Simulation summary

At the GFN1-xTB (tight binding) level, CSi (P3m1) (at 3 gigapascals) shows a mean electron effective mass of 0.60 electron masses. When CSi (phase not stated) at ambient pressure is measured, the electron mass is 0.6 m_e (mean value). At the PBE level, Cr₆GaPb (Pm3̄) shows a density of states within about 0.2 eV of the Fermi level of 0.784 states/eV per atom. At the GFN1-xTB (tight binding) level, BiTe (P6₃/mmc) (NiAs-type input structure) shows an energy relative to the P-3m1 structure of 227.6 meV/atom. At the revPBE level, SbBP2 (P3m1) shows a density of states within about 0.2 eV of the Fermi level of 0.207 states/eV per atom and a mean Fermi velocity of 2.924 10⁵ m/s. At the PET-OMat-S (machine-learned potential) level, LiMn₄O₈ (R3̄m) (uniaxially strained by +1% along [0001]) shows a volume of 12 Å³ per atom. Experimentally, unstrained LiMn4O8 (P213) has a volume of 10.42 Å³/atom (293 K, diffraction). At the revTPSS level, Co₃RuSi₈ (C2/m) (at 6 gigapascals) shows a density of states within about 0.4 eV of the Fermi level of 0.378 states/eV per atom. According to PBE, Pb₃S₂Se (I4/mmm) has a hole mass (harmonic mean over directions) of 0.147 m_e, a shear modulus (Hill average) of 28.36 GPa, a Young's modulus (Hill average) of 71.65 GPa, an elastic constant C11 of 87.34 GPa and an elastic constant C12 of 49.09 GPa. At the PET-OMat-S (machine-learned potential) level, GeMgMn (P4/nmm) (uniaxially strained by -1.5% along [001]) shows an energy relative to the unstrained cell of 1.389 meV/atom and a uniaxial stress, positive in tension of -1.867 GPa. At the PBEsol level, Pb4TeSe3 (Pm-3m) (-1.2% uniaxial strain along [111]) shows a lattice constant a of 6.178 Å, a density of 8.405 g/cm³, a mean distance to the nearest neighbour of 3.089 Å, a shortest distance from Pb to its first shell of neighbours of 3.089 Å, a longest distance from Pb to its first shell of neighbours of 3.089 Å and a mean transverse strain of 0.504 %. At the CHGNet 0.3.0 (machine-learned potential) level, Bi₂GaO₆Sc (R3) (uniaxially strained by +0.8% along [112̄0]) shows an energy relative to the unstrained cell of 0.233 meV/atom and a uniaxial stress, positive in tension of 0.716 GPa. According to PBE, Nd3Ni6Al2 (Im-3m) has a formation energy of -0.5 eV per atom. According to PBEsol, CO₆Sn₂ (C222) has a volume of 16 Å³ per atom. According to r2SCAN+rVV10, AlAs₆B₅ (P6̄m2) has a calculated band gap of 0.6 eV. At the PBEsol level, Nb2W3 (C2/m) shows a density of states within about 0.2 eV of the Fermi level of 0.495 states/eV per atom. At the r²SCAN level, ordered CdSe₀.₂Te₀.₈ (I4/mmm) (at 2 gigapascals) shows a change in volume of -3.334 %. At the revPBE level, InLaPb (I4₁md) shows a density of states within about 0.2 eV of the Fermi level of 0.643 states/eV per atom.